Computed values

Y3Zn2Ga (space group P-3m1), +2.4% biaxial strain in the (0001) plane, other dimensions held by HSEsol → computed band gap 0.00 eV
lithium manganese zirconium selenide (Li2MnZrSe4) (space group P2/m), spins antiparallel between neighbouring (001) planes by hybrid DFT (HSE06) → computed band gap 0.61 eV
intermetallic Mn5Au (space group P-62m) by OFR2 → computed band gap 0.00 eV
C6H18Cr2N12 (space group R-3), -0.8% [1-100] uniaxial strain by hybrid DFT (HSE06) → computed band gap 4.68 eV
barium lead titanium oxide (Ba2PbTiO6) (space group Fm-3m), (001)-plane biaxial strain: +3% by vdW-DF-C09 → computed band gap 0.81 eV
SrCaIrPtSn4 (space group Amm2), (001)-plane biaxial strain: +1% by HISS → computed band gap 0.00 eV
ordered Mg0.2Zn0.8S0.2Te0.8 (space group I-4m2), +4.5% [110] uniaxial strain by mTASK → computed band gap 2.67 eV
C8H10N2 (space group P21/c), under 4 GPa by HSE06+D3(BJ) → computed band gap 7.20 eV
lithium cadmium gallium sulfide (LiCd2GaS4) (space group I-4), in the unit cell of LiCd2GaSe4 by hybrid DFT (HSE06) → computed band gap 2.51 eV
calcium aluminum arsenide (CaAl2As2) (space group R-3m), [1-100]–[11-20] shear strain: +5.4% by CAM-B3LYP → computed band gap 3.16 eV
MnIn2S2Se2 (space group C2), parallel spins by hybrid DFT (HSE06) → computed band gap 1.92 eV
ordered Sn0.5Ge0.5Se0.25Te0.75 (space group Pm) by hybrid DFT (HSE06) → computed band gap 0.71 eV
Zr2Si (space group I4/mcm), +1.5% uniaxial strain along [001] by optB88-vdW → computed band gap 0.00 eV; vs experimental value: unstrained Zr2Si (tetragonal, I4/mcm): band gap = 0 eV (metallic, no gap)
tin titanium oxide (Sn2TiO4) (space group P42/mbc), (001)-plane biaxial strain: +4.5% by hybrid DFT (HSE06) → computed band gap 2.20 eV; vs experimental value: Sn2TiO4 (P42/mbc): optical gap = 1.5 eV (roughly, the onset of the photovoltage, at an unstated temperature, by surface photovoltage spectroscopy, on a powder)
HfTi4Se5Te5 (space group P3m1) by hybrid DFT (HSE06) → computed band gap 0.00 eV
C4H8N3O4P (space group P1), under 3 GPa by HSE06+D3 → computed band gap 4.50 eV
lithium niobite (LiNbO2) (space group P63/mmc), -2.4% [11-20] uniaxial strain by hybrid DFT (HSE06) → computed band gap 2.30 eV
B7N3P3As (space group Imm2), +2.4% [001] uniaxial strain by DFT (r2SCAN) → computed band gap 0.59 eV
GaN4 (space group C2/m) by hybrid DFT (HSE06) → computed band gap 0.00 eV
intermetallic BaNiSn3 (space group I4mm) by DFT (LDA) → computed band gap 0.00 eV
Ga5Sn3 (space group P4/mmm) by hybrid DFT (HSE06) (remark: doubtful: it relaxed to a cell whose proportions differ from the given one's by over 8%) → computed band gap 0.00 eV
GeZr3SnO10 (space group R3m) by SCAN+rVV10 → computed band gap 2.04 eV
hafnium niobium nitride (HfNb3N2) (space group P4mm) by rSCAN → computed band gap 0.00 eV
CrGeF4 (space group C2/c) by hybrid DFT (HSE06) (remark: not the ground state) → computed band gap 3.00 eV
C5H4N2O3Se2 (space group P-1) by DFT (LDA) → computed band gap 2.02 eV
C2H5O3Re (space group P21/c) by HSE06+D3 → computed band gap 5.11 eV
Mo3VS2Se6 (space group Pm), (001)-plane biaxial strain: -2.4% by vdW-DF-C09 → computed band gap 0.00 eV
antiperovskite Sr3GeO (space group Pnma), +1.2% [010] uniaxial strain by GW (G0W0@r2SCAN) (remark: doubtful: the k-mesh, or the interpolation on it, may be too coarse) → computed band gap 0.87 eV
C2H3AuClN (space group P21/m), under 1 GPa by evGW0@r2SCAN → computed band gap 5.61 eV
intermetallic Y2IrPd3 (space group R-3m), under 4 GPa by BEEF-vdW → computed band gap 0.00 eV
intermetallic LaZn3Al (space group I4mm) by hybrid DFT (HSE06) → computed band gap 0.00 eV
Pd7Al3 (space group C2/m), -2.4% biaxial strain in the (010) plane by hybrid DFT (HSE06) → computed band gap 0.00 eV